Calculated properties

Calculations on BaO6BrCl (Cc) (under biaxial strain of +1.6% in the (010) plane) with MACE-MPA-0+D3(BJ) (machine-learned potential) yield an atomic volume of 18.0 Å^3/atom.
With DFT-r2SCAN, we obtain for Ta2VN3 (P3) an atomic volume of 10.8 Å^3/atom.
Experimentally, unstrained KNbO3 (R3m) has a highest zone-centre phonon of 600 cm⁻¹ (A1(TO) frequency). Calculations on rhombohedral KNbO3 (R3m) (+1.6% biaxial strain in the (0001) plane) with DFT (LDA) (remark: without LO-TO splitting) yield a highest-frequency Γ mode without LO–TO splitting of 532 cm-1.
With DFT-r2SCAN, we obtain for InGa3Al2As6 (Cm) a mean distance between the arsenic site and the 4 closest atoms of 2.489 Å.
Measurements on unstrained TiCo2 (Fd-3m) find a volume of 12.55 Å³/atom (diffraction). With SevenNet-0 (machine-learned potential), we obtain for C15 TiCo2 (Fd-3m) (+3% uniaxial strain parallel to [001]) an atomic volume of 12.3 Å^3/atom.
Calculations on ZrOS (P-4m2) with DFT-PBEsol (remark: doubtful) yield a lattice parameter c of 8.256 Å.
Calculations on Ru8SiGe3 (P-6m2) with DFT-PBE yield a spin polarisation in the vicinity of the Fermi level of -21.57 % and a maximum local spin moment of 0.921 Bohr magnetons.
Calculations on ZnHfO3 (R3c) with DFT-PBE (remark: doubtful: it includes the strain energy of another functional's geometry) yield a formation energy of -2.67 eV/atom.
Calculations on InGaSe2 (I222) with SevenNet-l3i5 (machine-learned potential) yield an atomic volume of 26.7 Å^3/atom.
In the lab, unstrained FeNi3 (Pm-3m) shows an ordered moment of 3 μB (for Fe, ordered alloy, approximate value, neutron scattering). Calculations on L12 FeNi3 (+1.5% uniaxial strain parallel to [111]) with DFT-PBEsol yield a near-Fermi-level density of states (DOS, window half-width ≈ 0.2 eV) of 0.712 states/eV per atom, an avg. Fermi velocity vF of 3.327 10⁵ m/s, a spin polarisation in the vicinity of the Fermi level of -58.88 %, a maximum local spin moment of 2.872 Bohr magnetons, an energy difference ΔE with respect to the unstrained lattice of 2.533 meV atom⁻¹ and a uniaxial normal stress (compression negative) of 5.350 GPa.
Calculations on AuCuSn2 (P-3m1) with DFT-PBE yield a formation energy of -0.12 eV/atom.
With DFT-PBEsol, we obtain for Fe3Pt2 (I4/mmm) a near-Fermi-level density of states (DOS, window half-width ≈ 0.2 eV) of 0.776 states/eV per atom, a spin polarisation in the vicinity of the Fermi level of -52.04 % and a maximum local spin moment of 2.859 Bohr magnetons.
With DFT-PBE, we obtain for PdNiGe2 (P21/c) (under biaxial strain of +3% in the (001) plane) a unit-cell parameter a of 7.267 Å, a lattice constant b of 5.774 Å, a lattice parameter c of 7.043 Å, a crystallographic density Dx of 8.264 g cm⁻³, an average distance from each atom to its closest neighbor of 2.458 Å and a shortest Ni–X distance (X in the first shell) of 2.428 Å.
Calculations on SnPb4Si (P3m1) (at 3 GPa) with DFT-PBE yield a unit-cell parameter a of 4.574 Å, a lattice parameter c of 23.34 Å, a crystallographic density Dx of 7.664 g cm⁻³, an average distance from each atom to its closest neighbor of 2.789 Å, a shortest Sn–X distance (X in the first shell) of 2.724 Å and a maximum first-shell Sn–neighbour separation r_max of 2.928 Å.
With optB88-vdW, we obtain for PdCo2NiO4 (P2/m) (under biaxial strain of -0.75% in the (100) plane) a calculated electronic band gap of 0.00 eV.
Calculations on La2RuAlO6 (P4/mmm) with DFT-r2SCAN yield a net magnetic moment μ of 0.10 μ_B/atom.
With DFT-r2SCAN, we obtain for TaCuAl (Amm2) a unit-cell parameter a of 8.029 Å, a lattice constant b of 5.033 Å, a lattice parameter c of 8.524 Å, a crystallographic density Dx of 10.47 g cm⁻³, an average distance from each atom to its closest neighbor of 2.554 Å and a shortest Ta–X distance (X in the first shell) of 2.847 Å.
Calculations on TiNiSi2 (P4/mmm) with SevenNet-l3i5 (machine-learned potential) yield a single-crystal elastic constant C44 of 64.60 GPa and a Poisson's ratio from the Hill-averaged bulk and shear moduli of 0.324.
Calculations on Al4GeSiS10 (Pmn21) (under biaxial strain of -0.8% in the (001) plane) with HSE06@PBE yield a calculated electronic band gap of 3.10 eV.
In the lab, YNbO4 (M fergusonite (monoclinic), C2/c) shows a highest zone-centre phonon of 815 cm⁻¹ (powder, Raman-active modes only, Raman spectroscopy). Calculations on YNbO4 (I-4m2) with DFT-PBEsol (remark: without LO-TO splitting) yield a highest-frequency Γ mode without LO–TO splitting of 688 cm-1.
Measurements on TiN (Fm-3m) find a shear modulus of 210 GPa (polycrystal, 298 K), a Young's modulus of 350 GPa, a C11 of 625 GPa (cubic) and a C12 of 165 GPa (cubic). Calculations on rock-salt TiN (Fm-3m) with DFT-r2SCAN yield a near-Fermi-level density of states (DOS, window half-width ≈ 0.2 eV) of 0.407 states/eV per atom, an avg. Fermi velocity vF of 7.313 10⁵ m/s, a G_VRH of 202.8 GPa, an E_Hill of 495.8 GPa, a single-crystal elastic constant C11 of 619.3 GPa and a single-crystal elastic constant C12 of 136.3 GPa.
Calculations on alpha-SnO (P4/nmm) with PBEsol+D3(BJ) yield a near-Fermi-level density of states (DOS, window half-width ≈ 0.2 eV) of 0.089 states/eV per atom.
Calculations on Si3C2Ge (Cm) (at 9 GPa) with DFT-PBEsol yield a near-Fermi-level density of states (DOS, window half-width ≈ 0.4 eV) of 0.180 states/eV per atom.
With DFT-PBE, we obtain for HfSnO4 (Cmmm) (-0.8% biaxial strain in the (100) plane) a maximum first-shell Sn–neighbour separation r_max of 2.102 Å and a (100) out-of-plane strain of 0.338 %.
With DFT-PBE, we obtain for CuBiTe2 (R3m) (at 2 GPa) a ΔV/V0 of -5.447 %.
Calculations on Fe3Co2Ni (P4/mmm) (under biaxial strain of +3% in the (001) plane) with MEAM (force field) yield an atomic volume of 11.8 Å^3/atom.
Calculations on a nanosheet of Sn2S3Se (+1% equibiaxial in-plane strain) with PET-OMat-S (machine-learned potential) yield an energy difference ΔE with respect to the unstrained lattice of 1.979 meV atom⁻¹ and a mean in-plane 2D stress (positive = tensile) of 0.766 N/m.
With DFT-PBEsol, we obtain for HfZrN2 (Pmmn) a near-Fermi-level density of states (DOS, window half-width ≈ 0.2 eV) of 0.240 states/eV per atom.
Calculations on Hf4WC5 (R-3m) with DFT-PBEsol yield a near-Fermi-level density of states (DOS, window half-width ≈ 0.2 eV) of 0.203 states/eV per atom.
With PET-MAD-S 1.6 (machine-learned potential), we obtain for B2CS (R3m) (under biaxial strain of +2.4% in the (11-20) plane) an atomic volume of 9.5 Å^3/atom.
Calculations on Mg2SiO4 (Fd-3m) (-1.6% uniaxial strain along [110]) with DFT-PBEsol yield an energy difference ΔE with respect to the unstrained lattice of 2.460 meV atom⁻¹ and a uniaxial normal stress (compression negative) of -5.008 GPa.
In experiments on Si3N4 (amorphous), the Debye temperature is 985 K. In experiments on Si3N4 (phase not stated), the transverse speed of sound is 6000 m/s, or 6 km/s (ceramic). With non-SCC DFTB (tight binding), we obtain for willemite-II Si3N4 (I-43d) a transverse elastic wave velocity in the polycrystal of 6.507 km s⁻¹ and an elastic-constant Debye temperature TD of 1023 K.